Within LDA, WP2 (C2/m) (+1.2% uniaxial strain along [001]) is found to have a volume per atom of 14.4 Å³/atom. In experiments on unstrained WP2 (C2/m), the volume is 14.60 Å³/atom (diffraction).
ordered Na₀.₂₅Li₀.₇₅H (Pmmm, #47) was studied in PBE, where its volume per atom equals 9.6 Å³/atom.
Within PBE, ordered Sc₀.₇₅In₀.₂₅N (C2/m, #12) (+2% biaxial strain in the (001) plane) is found to have a volume per atom of 12.2 Å³/atom.
CoCd2Ga2 (I41/amd) was studied in PBE, where its volume per atom equals 18.7 Å³/atom.
Fe2PtPdNi4 (Pmmm) was studied in EAM (force field), where its volume per atom equals 11.9 Å³/atom.
Within PBE, ScInGa2O6 (Cm) is found to have a volume per atom of 12.5 Å³/atom.
Within PBEsol, TaVS5 (P21/m) is found to have a volume per atom of 25.7 Å³/atom.
Within AM05, Ba₄BiSb (I4mm, #107) (-2% biaxial strain in the (001) plane) is found to have a volume per atom of 41.1 Å³/atom.
Within PET-OMat-S (machine-learned potential), Fe₂CoNi (P4/mmm, #123) (+1% biaxial strain in the (001) plane) is found to have a volume per atom of 11.6 Å³/atom.
Within r²SCAN+rVV10, In2AlSb3 (P3m1) is found to have a volume per atom of 32.7 Å³/atom.
Within GFN1-xTB (tight binding), Si4CGe3 (Amm2) is found to have a volume per atom of 19.7 Å³/atom.
Within GFN1-xTB (tight binding), omega-phase titanium is found to have a volume per atom of 18.3 Å³/atom. Experiment gives Ti (P63/mmc) a volume of 17.66 Å³/atom (diffraction).
Cu4AlGa3O8 (P-3m1) was studied in PBE, where its volume per atom equals 11.1 Å³/atom.
Within PBEsol, diantimony tetroxide (P4₂/mnm, #136) is found to have a volume per atom of 13.5 Å³/atom. Experiment gives SbO2 (Pna21) a volume of 12.81 Å³/atom (diffraction).
Within rigid-ion Morse (force field), cubic perovskite STO (+2% uniaxial strain along [001]) is found to have a volume per atom of 12.2 Å³/atom. Measurements on unstrained SrTiO3 (Pm-3m) find a volume of 11.85 Å³/atom (diffraction).
Within PET-OMat-S (machine-learned potential), nickel (Cmcm, #63) is found to have a volume per atom of 11.3 Å³/atom. Experiment gives Ni (Fm-3m) a volume of 10.94 Å³/atom (293 K, diffraction).
SnPbGe₂ (P-4m2, #115) was studied in PBEsol, where its volume per atom equals 29.9 Å³/atom.
Pt (Im-3m) was studied in GFN1-xTB (tight binding), where its volume per atom equals 17.2 Å³/atom. Experimentally, Pt (Fm-3m) has a volume of 15.08 Å³/atom (diffraction).
Within AM05+U, copper monoselenide (P4₂/mmc, #131) is found to have a volume per atom of 20.7 Å³/atom. Experimentally, CuSe (P63/mmc) has a volume of 19.31 Å³/atom (diffraction).
Sm2Fe9Co6Al2 (R-3m) was studied in PBE, where its volume per atom equals 13.5 Å³/atom.
Ti₂TaVSi₄ (Pmmm, #47) (+1.2% uniaxial strain along [100]) was studied in PET-OMat-S (machine-learned potential), where its volume per atom equals 14.6 Å³/atom.
Within LDA, Bi₂SeTe₂ (C2/m, #12) is found to have a volume per atom of 30.4 Å³/atom.
Within MACE-MPA-0 (machine-learned potential), Pb₃ZrNb₂O₉ (P4mm, #99) is found to have a volume per atom of 14.4 Å³/atom.
Within PET-OMat-S (machine-learned potential), NiCuAl₆ (P-6m2, #187) is found to have a volume per atom of 15.2 Å³/atom.